DFT results

compound  symmetry  case  measured  functional  remark  result
pyrochroite MnH2O2  No. 164  -  bulk modulus 37 GPa (CdI2-type layered hydroxide, high-pressure powder XRD)  DFT (LDA)  not the ground state  bulk modulus 71 GPa
orthorhombic SbFeCTe  No. 31  -  -  DFT-PBEsol  -  theoretical band gap 0.00 eV
tetragonal Ba2ZrPbO6  No. 123  -  -  DFT-PBE  doubtful: the gap is so narrow that the bands may be inverted  mean electron mass 0.18 m_e
trigonal LaScO3  No. 156  -  -  r2SCAN+rVV10  -  hole mass (harmonic mean over directions) 1.984 m_e
MoTe2  -  two-dimensional (2D) nanosheet, uniaxial strain of +1.6% in the sheet plane, transverse to the shortest primitive vector, no Poisson relaxation  -  DFT-PBEsol  -  mean electron mass 0.53 m_e
LiMg5O3F5  R3m  -  -  vdW-DF2  doubtful  hole mass (harmonic mean over directions) 1.843 m_e
MnFePd6  Fm-3m  -  -  CHGNet 0.3.0 (machine-learned potential)  -  volume 14.9 Å³/atom
BaPb2S3  P-3m1  -  -  DFT-PBEsol  -  elastic constant C33 80.02 GPa; elastic constant C44 44.22 GPa